Within MACE-MPA-0 (machine-learned potential), Fe3GeS4O in #187 (under biaxial strain of -1.2% in the (0001) plane) is found to have a volume of 17 Å³ per atom.

TiO2 in #227 was studied in PET-OMat-S+D3(BJ) (machine-learned potential), where its volume equals 25 Å³ per atom. Measurements on TiO2 (P42/mnm) find a volume of 10.41 Å³/atom (diffraction).